DFT results

[r²SCAN+rVV10] orthorhombic Ba2PdF6 (Cmce, No. 64): formation energy = -3.3 eV per atom
[r2SCAN] tetragonal BaAl2Sn2 (103) surface (I4/mmm, No. 139): surface energy = 0.4 J/m²
[r²SCAN+rVV10] BiCdO2Cl (R-3m): volume = 20 Å³ per atom; vs measured: BiCdO2Cl (P21/m): volume = 18.65 Å³/atom (293 K, diffraction)
[vdW-DF3-opt2] Bi(IO3)2Cl (C2): volume = 19 Å³ per atom
[r²SCAN+rVV10] monoclinic CsCu3O2 (P21/m, No. 11): formation energy = -0.7 eV per atom
[r²SCAN+rVV10] Ti2CBr2 (R-3m): density = 5.16 g/cm³, energy above competing phases = -52 meV/atom, cohesive energy = 5.38 eV/atom, states at Fermi level = 0.24 per eV per atom
[r²SCAN+rVV10] rock-salt ZrO (111) surface (Fm-3m, No. 225): work function = 4.1 eV
[r2SCAN] Ho2NiBi2 (P-4m2): volume = 26 Å³ per atom
[r2SCAN] B2 PdBe (Pm-3m, No. 221): volume = 11 Å³ per atom; vs measured: volume = 11.13 Å³/atom (diffraction)
[a learned potential] tetragonal DyNi2B2 (I4/mmm, No. 139): height above the crystal of the lowest other structure that a search finds, as a learned potential alone relaxes both = -86 meV per atom
[r²SCAN+rVV10] Li2TiCl6 (C2/m), (021) surface: surface energy = 0.2 J/m²
[our DFT code (PBE)] bimetallic Pt-on-Pd(111) system at an imposed strain ε = +2%: lowest exchange energy with the second layer = -0.04 eV, height of OH above the scaling line = 0.36 eV, overpotential of oxygen reduction = 0.763 V, overpotential of hydrogen evolution = 0.43 V
[r2SCAN] cubic ErScIr2 (Fm-3m, No. 225) (remark: 4f moments left out): magnetic moment = 0.0 μB per atom
[r2SCAN] Ni4SnGe3 (Pmn21): volume = 14 Å³ per atom
[r2SCAN] tetragonal Rb2CaH4 (I4/mmm, No. 139): volume = 21 Å³ per atom; vs measured: volume = 21.43 Å³/atom (diffraction)
[the study of a defect (r²SCAN+rVV10, against HSE06's band edges)] rhombohedral MgHgO2 (R-3m, No. 166), H_i center: defect's formation energy in mid-gap, under the growth that favours it = 0.89 eV
[VASP (PBEsol with hybrid band edges)] GaSe:Cd (N_Cd = 10^18 cm⁻³, T_growth = 900 °C, anion share = 0.77) (remark: in holes, at the solubility limit): log10 of the doping limit per cm³ = 16.30
[our DFT code (PBEsol)] Al2O3: α-Al2O3 with 1 C and 1 N added, and 1 Al and 2 O removed, structure 76c841: energy from the start = -1.00 eV
[a hydrogen-like model (on r²SCAN's band mass)] tetragonal CaB2C2 (I4/mcm, No. 140), H_i center: defect's donor level, below the conduction-band bottom = 0.02 eV, defect's deepest level, from the nearer band edge = 0.02 eV
[r2SCAN] hexagonal CrFeP2 (P63/mmc, No. 194): density = 5.75 g/cm³, energy above competing phases = 155 meV/atom, cohesive energy = 4.09 eV/atom, states at Fermi level = 0.42 per eV per atom
[r2SCAN] cubic KPaIr2 (Fm-3m, No. 225): magnetic moment = 0.0 μB per atom
[r2SCAN] Ca3Mg4Ge4 (Immm), (011) surface: surface energy = 0.8 J/m²
[r²SCAN+rVV10] trigonal Cs3Bi2Cl9 (P-3m1, No. 164): density = 4.08 g/cm³, energy above competing phases = -10 meV/atom, cohesive energy = 3.17 eV/atom; vs measured: Cs3Bi2Cl9 (Pnma): density = 3.848 g/cm³ (298 K)
[HSE (33% exact exchange) defect and phase energies in mass action] Li/Al-codoped ZnTe (11% ZnSe, N_Li = 10^20.35 cm⁻³, N_Al = 10^20.2 cm⁻³, T_growth = 1000 °C, anion share = 0.8): log10 of the solubility per cm³ = 20.59, supersaturation = -0.0739 eV